DFT results

FeTi2Ga2 [P4/mbm, No. 127] by DFT (PBEsol) -> net spin moment 0.2 μB/atom
CsCl-type MnPd, -1.2% biaxial strain in the (001) plane by DFT (PBEsol) (remark: not the ground state) -> element-resolved orbital moment for the most magnetic element 0.007 Bohr magnetons, half-trace of the in-plane stress tensor (compression negative) 0.664 GPa
CrN [P63/mmc], -3% uniaxial strain along [1-100] by DFT (r2SCAN) -> volume per atom 8 Å^3/atom; vs measured: unstrained CrN (Fm-3m): volume 8.92 Å³/atom (diffraction)
NbMoRu2Co2 [Cm, No. 8] by DFT (r2SCAN) -> DOS near EF (about ±0.4 eV) 1.016 states/eV per atom
Mg2CdSn2S5 [R3m, No. 160] by DFT (PBEsol) -> volume per atom 20 Å^3/atom
Ni7Au2 [P-62m, No. 189] by WC -> DOS near EF (about ±0.2 eV) 1.888 states/eV per atom, DOS spin polarization near EF -79.99 %, largest atomic spin magnetic moment 0.774 Bohr magnetons
C8H5ClN4 [P-1, No. 2], at 3 GPa by HSE06+D3(BJ) -> calculated Eg^dir 3.637 eV
Pd3TeSe5 [R3] by DFT (LDA) -> volume per atom 20 Å^3/atom
MoS2 [P-6m2, No. 187], +1.5% biaxial strain in the (0001) plane by non-SCC DFTB+LJ (tight binding) -> calculated energy band gap 1.5 eV
K2PbCl4 [C2/m], +0.8% biaxial strain in the (001) plane by PET-OMAD-S (machine-learned potential) -> volume per atom 31 Å^3/atom
Co2Fe5Pd [Imm2, No. 44] by HISS -> DOS near EF (about ±0.2 eV) 0.282 states/eV per atom, DOS spin polarization near EF -29.25 %, largest atomic spin magnetic moment 3.349 Bohr magnetons
Au5AsS4 [P-1, No. 2] by PET-OMat-S (machine-learned potential) (remark: doubtful: it relaxed to a cell whose proportions differ from the given one's by over 8%; without LO-TO splitting) -> highest optical phonon frequency at Γ 342 1/cm
YCu2AlGa [I4mm, No. 107], at 20 GPa by vdW-DF2 -> calculated energy band gap 0.0 eV
SrRuN3 [Cmcm, No. 63] by DFT (r2SCAN) -> DOS near EF (about ±0.2 eV) 0.363 states/eV per atom
WCl6 [R-3], at 6 GPa by rev-vdW-DF2 -> volume per atom 20 Å^3/atom; vs measured: WCl6 (R-3) at ambient pressure: volume 25.50 Å³/atom (diffraction)
WNi5Al4 [P4/mmm, No. 123], -3% biaxial strain in the (001) plane by hybrid DFT (HSE06) -> calculated energy band gap 0.0 eV